Q: What does DFT-LDA give for VFe2Co (P4/mmm) (+0.75% uniaxial strain along [100]) (remark: doubtful)?
A: The net moment is 1.1 μB per atom.

Task: estimate the GGA-PBE result for tetragonal LiCu2P2 (No. 139) (+1.2% uniaxial strain along [001]) (remark: doubtful).
Answer: uniaxial stress, positive in tension 2.001 GPa

Task: estimate the GGA-PBE result for natrite (disodium carbonate) (+1.5% biaxial strain in the (001) plane).
Answer: lattice constant a 9.093 Å, lattice constant b 5.420 Å, lattice constant c 6.062 Å, density 2.413 g/cm³, mean distance to the nearest neighbour 1.695 Å and shortest distance from O to its first shell of neighbours 1.302 Å
Measurements on Na2CO3 (C2/m) find a = 8.92, b = 5.245, c = 6.05 Å (single crystal, 295 K, single-crystal X-ray diffraction, on the paper's own axes). Measurements on unstrained Na2CO3 (natrite, C2/m) find a density of 2.54 g/cm³.

Q: What does GGA-PBE give for monoclinic Li2CuTeS3I (No. 8) (-1% biaxial strain in the (010) plane) (remark: doubtful)?
A: The lattice constant c is 5.743 Å and the strain normal to the (010) plane is 0.503 %.

Task: estimate the rev-vdW-DF2 result for ReNCl4 (I4) (+2.4% uniaxial strain along [001], other dimensions held).
Answer: theoretical smallest direct gap 1.117 eV

Task: estimate the MACE-MPA-0+D3(BJ) (machine-learned potential) result for orthorhombic Sb2Se3 (diantimony triselenide) (No. 62).
Answer: energy of formation -0.3 eV per atom
Experiment gives it a formation enthalpy of -128.7 kJ/mol (298.15 K, weighted average of two determinations, calorimetry).

Task: estimate the GGA-PBE result for zinc blende aluminum monophosphide (No. 216) (+3% uniaxial strain along [001]).
Answer: lowest optical phonon at the zone centre (negative if imaginary) 418.6 cm⁻¹, mean electronic relative permittivity 8.190, long-wavelength refractive index (mean over directions) 2.862 and birefringence (extraordinary less ordinary index) 0.038
Experiment gives unstrained AlP (F-43m) an electronic permittivity of 7.54 and a refractive index of 2.97 (at the band-gap photon energy).

Q: What does DFT-LDA give for an isolated sheet of ordered Hf0.5Zr0.5Se5 (+1% biaxial strain in its plane) (remark: doubtful)?
A: The work function is 5.3 eV.

Task: estimate the GGA-PBEsol result for trigonal Al3P2As (No. 156) (-1.2% biaxial strain in the (0001) plane).
Answer: strain normal to the (0001) plane 0.678 %

Task: estimate the DFT-LDA result for orthorhombic ZrWC (No. 69) (remark: doubtful: it includes the strain energy of another functional's geometry).
Answer: energy relative to the Ima2 order -17.48 meV/atom

Q: What does GW (G0W0@LDA) give for 2H-SiC (P63mc) (-1% uniaxial strain along [1-100])?
A: The theoretical smallest direct gap is 4.975 eV.
In experiments on unstrained SiC (cubic, F-43m), the smallest direct gap is 6.0 eV (300 K).

Task: estimate the GGA-PBEsol result for HfTi4N5 (R-3m) (-1% biaxial strain in the (0001) plane).
Answer: strain normal to the (0001) plane 0.787 %

Q: What does GGA-PBE give for orthorhombic NaLaTi2O6 (sodium lanthanum titanate) (No. 38) (remark: doubtful: the cell isn't fully relaxed)?
A: The energy of formation is -3.0 eV per atom.

Q: What does GGA-PBE give for tetragonal Ta3VS10 (No. 99) (at 2 GPa)?
A: The change in volume is -3.991 %.

Q: What does GGA-PBEsol give for monoclinic ZrTi2NiSi4 (No. 6) (+3% shear strain between [100] and [010])?
A: The density of states within about 0.2 eV of the Fermi level is 0.577 states/eV per atom.

Task: estimate the PBE+D3(BJ) result for tetragonal SnCuO2 (No. 99) (remark: doubtful).
Answer: density of states within about 0.2 eV of the Fermi level 0.387 states/eV per atom

Task: estimate the GGA-PBE result for orthorhombic ordered Ga0.5Al0.5P (No. 26) (+1.12% shear strain between [010] and [001]).
Answer: mean distance to the nearest neighbour 2.379 Å, shortest distance from Ga to its first shell of neighbours 2.380 Å and longest distance from Ga to its first shell of neighbours 2.394 Å

Task: estimate the GGA-PBE result for Sn2HfSiO8 (C2).
Answer: volume 21 Å³ per atom

Task: estimate the optB86b-vdW result for an isolated sheet of TiOCl (titanium(III) oxide chloride).
Answer: density of states within about 0.2 eV of the Fermi level 0.496 states/eV per atom

Q: What does RPBE give for MnRhNiPb (F-43m)?
A: The lowest optical phonon at the zone centre (negative if imaginary) is 120.1 cm⁻¹.

Task: estimate the GGA-PBE result for orthorhombic BaPbSn2O6 (No. 25) (-1% biaxial strain in the (100) plane).
Answer: longest distance from Ba to its first shell of neighbours 3.030 Å and strain normal to the (100) plane 0.652 %

Q: What does PBE0@PBE give for monoclinic CdZnNb2S7 (No. 5) (+0.75% biaxial strain in the (001) plane)?
A: The theoretical smallest direct gap is 2.298 eV.

Q: What does r²SCAN+D3(BJ) give for rhombohedral AsI3 (arsenous iodide) (No. 148) (at 4 GPa)?
A: The lattice constant a is 6.817 Å, the lattice constant c is 18.98 Å, the density is 5.944 g/cm³ and the change in volume is -17.49 %.
Experiment gives AsI3 (BiI3 type, R-3) at ambient pressure a = 7.187 Å. Experiment gives AsI3 (hexagonal, R-3) at ambient pressure a density of 4.73 g/cm³ (298 K).

Q: What does GGA-PBEsol give for monoclinic Mg3SnO4 (No. 8)?
A: The mean distance from the Sn site to its 5 nearest neighbours is 2.359 Å.

Task: estimate the HSE06@PBE result for monoclinic SnSi5C6 (No. 8) (+1.5% uniaxial strain along [001], other dimensions held).
Answer: theoretical smallest direct gap 3.308 eV

Q: What does GGA-PBEsol give for orthorhombic Hf2ZrNbN4 (No. 65)?
A: The volume is 11 Å³ per atom.

Task: estimate the RPBE result for hexagonal Nb2W3C2N3 (No. 187) (+2% biaxial strain in the (0001) plane, other dimensions held).
Answer: theoretical band gap 0.0 eV

Q: What does rev-vdW-DF2 give for trigonal PbTl2C2 (No. 164)?
A: The density is 10.98 g/cm³, the mean distance to the nearest neighbour is 2.530 Å, the lattice constant a is 3.627 Å, the lattice constant c is 8.494 Å and the mean distance from the Pb site to its 6 nearest neighbours is 2.510 Å.

Task: estimate the DFT-LDA result for wurtzite gallium monoarsenide (remark: doubtful: it includes the strain energy of another functional's geometry).
Answer: energy of formation -0.3 eV per atom
In the lab, GaAs (F-43m) shows a formation enthalpy of -71 kJ/mol, or -0.368 eV/atom (298 K).

Q: What does rVV10 give for tetragonal Ge2SnMgO4 (No. 99)?
A: The volume is 16 Å³ per atom.

Q: What does GGA-PBEsol give for rhombohedral Y3GaN4 (No. 166)?
A: The theoretical smallest direct gap is 1.270 eV.

Task: estimate the DFT-LDA result for orthorhombic TaWGe2Si2 (No. 38).
Answer: density of states within about 0.2 eV of the Fermi level 0.253 states/eV per atom